DFT results

Calculations on HfTa2S5Se (P3m1) with HSE06+D3(BJ) yield a cell volume per atom of 19.3 Å^3/atom.
Calculations on BaSnF6 (R-3m) with PBEsol+D3 yield a cell volume per atom of 15.0 Å^3/atom.
With SOGGA, we obtain for WFe2Ni (P4/mmm) (at a pressure of 2.5 GPa) a cell volume per atom of 11.3 Å^3/atom.
Calculations on SnMoS2Se2 (P-6m2) with rVV10 yield a cell volume per atom of 22.2 Å^3/atom.
With MACE-MPA-0 (machine-learned potential), we obtain for LaAuCuGa (R3m) a cell volume per atom of 21.6 Å^3/atom.
With LDA, we obtain for SnSi4C (Imm2) (at a pressure of 8 GPa) a cell volume per atom of 16.9 Å^3/atom.
Calculations on BaRh2GaAs (I4mm) (under biaxial strain of +1% in the (100) plane) with LDA yield a cell volume per atom of 20.3 Å^3/atom.
With r2SCAN+rVV10, we obtain for Hf2Al (I4/mcm) a cell volume per atom of 20.0 Å^3/atom.
Calculations on LaCuO2 (P63/mmc) (under biaxial strain of -0.5% in the (0001) plane) with TM yield a cell volume per atom of 17.9 Å^3/atom. Measurements on unstrained LaCuO2 (R-3m) find a volume of 18.10 Å³/atom (diffraction).
Calculations on SrTe (P63/mmc) with PET-OMAD-S+D3(BJ) (machine-learned potential) yield a cell volume per atom of 34.8 Å^3/atom.
With LDA, we obtain for NaSr2InI2Br4 (P1) (at 2 GPa) a cell volume per atom of 30.8 Å^3/atom.
With PBEsol, we obtain for V5Sn (Cmmm) a cell volume per atom of 14.1 Å^3/atom.